First-principles data

At the DFT-PBE level, a 2D sheet of Sn3SSe5 shows a unit cell dimension a of 6.640 Å, an average nearest-neighbor distance of 2.682 Å and a separation of the outermost nuclei along the surface normal of 3.204 Å.
At the DFT-r2SCAN level, tetragonal Ge3Si2C (I-4m2, no. 119) shows a frequency of the lowest Γ-point optical mode (negative values denote imaginary frequencies) of 100.5 1/cm.
At the SevenNet-l3i5 (machine-learned potential) level, tetragonal Ba2PbSnO6 (P4/mmm, no. 123) (-1% biaxial strain in the (001) plane) shows a strain energy of 2.486 meV/atom and a direction-averaged in-plane stress σ_ip (positive for tension) of -2.590 GPa.
According to DFT-PBE, monoclinic Rb2MoO4 (+0.75% uniaxial strain along [100]) (remark: doubtful: it includes the strain energy of another functional's geometry) has a strain energy of -0.643 meV/atom.
According to DFT-r2SCAN, tetragonal NaLaHf2O6 (I-42m, no. 121) (+2% biaxial strain in the (110) plane) (remark: doubtful) has a strain energy of 11.96 meV/atom.
According to PW91, hexagonal TaNbN2 (P-6, no. 174) (remark: doubtful: it includes the strain energy of another functional's geometry) has a formation energy per atom of -1.21 eV per atom.
According to PBE0, hexagonal Na2S (P6_3/mmc, no. 194) has a calculated minimum vertical band gap of 3.363 eV.
At the TPSS level, orthorhombic Sr2InNbO6 (Amm2, no. 38) shows a calculated minimum vertical band gap of 3.196 eV.
According to PBE+D3, a sheet of As2STe2 (on the lattice of Sb2STe2) (remark: doubtful) has an IP of 6.35 eV.
According to PBE+U, CoZrO3 (R3c) (remark: doubtful: the run may have ended in a false, metastable or unconverged electronic or spin state) has a largest local spin magnetic moment μ_spin of 2.697 Bohr magnetons.
According to PBE+U, monoclinic OsCrO4 (C2/m, no. 12) has a magnetic moment of 0.32 μB/atom.
At the PBE+D3(BJ) level, hexagonal NbWSe4 (P-6m2, no. 187) shows a density ρ of 8.004 g/cm³, an average nearest-neighbor distance of 2.564 Å, a unit cell dimension a of 3.349 Å, a unit cell dimension c of 12.66 Å and an average Se-site bond length (3 nearest neighbors) of 2.564 Å.
At the DFT-PBEsol level, rhombohedral Mg2BVO6 (R3, no. 146) (-1.5% uniaxial strain along [11-20]) shows a unit cell dimension a of 4.812 Å, a unit cell dimension c of 14.27 Å, a density ρ of 3.631 g/cm³, an average nearest-neighbor distance of 1.642 Å, a minimum distance from V to its nearest neighbors of 1.695 Å and a distance from V to its farthest first-shell neighbor of 1.696 Å.
According to DFT-PBE, AlCu (Pmmn) has an average DOS within approximately ±0.2 eV of the Fermi level of 0.255 states/eV per atom and a ⟨v_F⟩ of 8.457 10⁵ m/s.
At the r²SCAN+rVV10 level, hexagonal WReSe4 (P-6m2, no. 187) (at 2 GPa) shows a magnetic moment of 0.14 μB/atom.
According to PBE+rVV10L, orthorhombic PAsO4 (Pnma, no. 62) (-2.4% biaxial strain in the (001) plane, other dimensions held) has a hole effective mass (harmonic mean over directions) of 2.861 m₀.
According to MACE-MPA-0 (machine-learned potential), orthorhombic MgZnSiO4 (Imma, no. 74) (+0.8% biaxial strain in the (001) plane) has a strain energy of 0.760 meV/atom and a direction-averaged in-plane stress σ_ip (positive for tension) of 1.475 GPa.
At the DFT-r2SCAN level, monoclinic K2FeTe2O6 (C2/m, no. 12) shows a largest local spin magnetic moment μ_spin of 3.650 Bohr magnetons.
At the RPBE level, Na2TeO3 (Pma2) shows a hole effective mass (harmonic mean over directions) of 1.905 m₀.
According to DFT-r2SCAN, rhombohedral Bi7Sb (R3m, no. 160) (-2% uniaxial strain along [0001]) has a mean atomic volume of 35.7 Å³/atom.
Measurements on WB2 (P6/mmm) find a volume of 8.03 Å³/atom (diffraction). According to DFT-PBEsol, rhombohedral WB2 (R-3m, no. 166) has a mean atomic volume of 9.1 Å³/atom.
According to GW (G0W0@PBE), monoclinic AlBN2 (Cm, no. 8) (+1% biaxial strain in the (001) plane) has a calculated minimum vertical band gap of 3.998 eV.
At the SCAN level, trigonal LiTi3Se6 (P-3m1, no. 164) shows an average DOS within approximately ±0.2 eV of the Fermi level of 0.391 states/eV per atom.
According to DFT-r2SCAN, rhombohedral GaScO3 (R32, no. 155) has an average electron effective mass of 0.48 m₀.